First-principles data

1. Na₂SrMgBi₂ in P4̄m2, No. 115: PBEsol Voigt–Reuss–Hill shear modulus 8.38 GPa, Young's modulus (Voigt–Reuss–Hill average) 22.07 GPa, second-order elastic constant C11 36.01 GPa, second-order elastic constant C12 9.90 GPa, second-order elastic constant C13 12.30 GPa, second-order elastic constant C33 40.00 GPa
2. NaCaLaCl6 in P3: HISS bulk elastic modulus 42 GPa
3. MoCo₃ in Pmmn, No. 59: r2SCAN (remark: doubtful) enthalpy of formation 0.11 eV per atom [lab value: MoCo3 (P63/mmc): formation enthalpy = -21.2 kJ/mol (298 K, solid-electrolyte emf data)]
4. Au₂AgGa₂ in P3̄m1, No. 164: PBEsol bulk elastic modulus 105 GPa
5. Ba₂InO₃F in P4/nmm, No. 129, -2% isotropic strain within the (001) plane: GW (G0W0@HSE06) theoretical lowest direct bandgap 5.335 eV
6. ZrNbB4 in Pmmm, 1 + 1 superlattice: r2SCAN volume per atom 9.7 A^3/atom
7. Mn₃FeAl₄ in P4/mmm, No. 123: HSE03 (remark: doubtful: it relaxed to a cell whose proportions differ from the given one's by over 8%) net magnetization 1.68 μB/atom
8. tetrapalladium sulfide (Pd₄S) in P4̄2₁c, No. 114, under uniaxial strain of -1% in the [110] direction: SevenNet-l3i5 (machine-learned potential) strain energy per atom 0.446 meV atom⁻¹, uniaxial stress (tension positive) -0.925 GPa